Computed values

Q: What does r2SCAN+rVV10 give for Hg4Na8Rb [I4/mmm]?
A: The volume per atom is 29.6 Å3/atom.

Task: estimate the r2SCAN+rVV10 result for NaCl-type YAs.
Answer: volume per atom 24.4 Å3/atom
As measured, YAs (Fm-3m) has a volume of 24.21 Å³/atom (diffraction).

Q: What does DFT-r2SCAN give for Zn5Rh3 [Cmmm]?
A: The volume per atom is 13.4 Å3/atom.

Task: estimate the r2SCAN+rVV10 result for BaC4O4 [I4/mcm].
Answer: volume per atom 13.7 Å3/atom
Measurements on BaC4O4 (I4/mcm) find a volume of 13.94 Å³/atom (diffraction).

Q: What does DFT-r2SCAN give for Au3La4Ge [Pmm2]?
A: The volume per atom is 27.8 Å3/atom.

Q: What does DFT-r2SCAN give for GdBa2O4 [I4/mmm]?
A: The volume per atom is 18.5 Å3/atom.

Task: estimate the DFT-r2SCAN result for L12 Pd3Sc [Pm-3m].
Answer: volume per atom 15.7 Å3/atom
As measured, it has a volume of 15.79 Å³/atom (diffraction).

Task: estimate the r2SCAN+rVV10 result for CdRbGeAs2 [P-1].
Answer: volume per atom 27.3 Å3/atom
Experimentally, CdRbGeAs2 (P-1) has a volume of 27.30 Å³/atom (173 K, diffraction).